DFT results

B3LYP-D3(BJ) saddle energies with OrbMol vibrations in transition-state theory and a hole-coating simulation run on SiH2Cl(SMe), 300 °C finished: log₁₀ of the exposure needed for conformal coating of the hole (Pa·s) = 3.05
Our DFT code (LDA) run on Si(110) substrate coated successively with 2-plane GaP, H and Al finished: electron barrier height = 0.438 eV, midgap state density (log10) = 13.29 per eV and cm², work per unit area to separate the interface into two free surfaces = 0.477 J m⁻²
DFT (r2SCAN) run on CuLa3O5 in Pm finished: mass per unit volume = 5.92 g/cc, ΔE vs. competing phases = 41 meV/atom, cohesive energy = 6.45 eV/atom
DFT (r2SCAN) run on AuCu3-type NpPd3 finished: mass per unit volume = 13.07 g/cc, ΔE vs. competing phases = -108 meV/atom, cohesive energy = 4.88 eV/atom, total density of states (TDOS) at E_F = 0.79 per eV per atom
r2SCANh run on rock-salt MnO in Fm-3m finished: V/N = 10.8 Å³/atom; vs expt.: volume = 10.97 Å³/atom (diffraction)
DFT (r2SCAN) run on Cu9K2S6 in Amm2 finished: magnetization M = 0.00 μ_B/atom
DFT (r2SCAN) run on B4Ir4Lu in I4_1/acd finished: magnetization M = 0.00 μ_B/atom
DFT (r2SCAN) run on Sr2CaTeO6 in I4/m finished: ΔH_f = -2.61 eV/atom
Our DFT code (PBEsol) run on Al2O3: α-Al2O3 with 2 C, 1 O and 1 Si added, and 3 Al removed, in charge state +1, structure a51dac finished: E − E_initial = -8.75 eV
DFT (r2SCAN) run on (001)-oriented CsLuO2 surface in P2_1/m finished: VBM depth below vacuum (semi-local functional) = 1.50 eV, E_vac − E_CBM (semilocal DFT) = -0.36 eV
DFT (r2SCAN) run on Nb2CH2 in P-3m1 finished: ΔH_f = -0.48 eV/atom
Our DFT code (PBEsol) run on SiC: 4H-SiC with 1 O added, and 2 C and 1 Si removed, in charge state +2, structure ddb581 finished: E − E_initial = -2.82 eV
DFT (r2SCAN) run on (100)-oriented Mg2O12Ta3Ti surface in Cmm2 finished: work function = 7.95 eV
VASP (PBE+U) run on Ba defect in Ga20In16N36 (layer thickness 10 nm) finished: trap energy E_T − E_V = 1.021 eV, log10 of the trap-assisted (SRH) recombination lifetime = -9.36 s, η_IQE(J = 1000 A/cm²) = 1.12 %
the learned potential PET-MAD (on structures that it relaxed and DFT didn't) run on ClMoNa3O4 in P4/nmm, ion: Na, by: vacancy finished: Na vacancy migration barrier from a machine-learned potential = 0.41 eV, Na vacancy migration barrier for 3D diffusion (machine-learning potential) = 0.81 eV
VASP (PBEsol with hybrid band edges) run on 900 °C-grown AlSb + 40% AlAs alloy (anion share 0.7, Be dopant at 10^19.9 atoms/cm³) (remark: in holes, at the solubility limit) finished: log10 of the doping limit in cm⁻³ = 19.36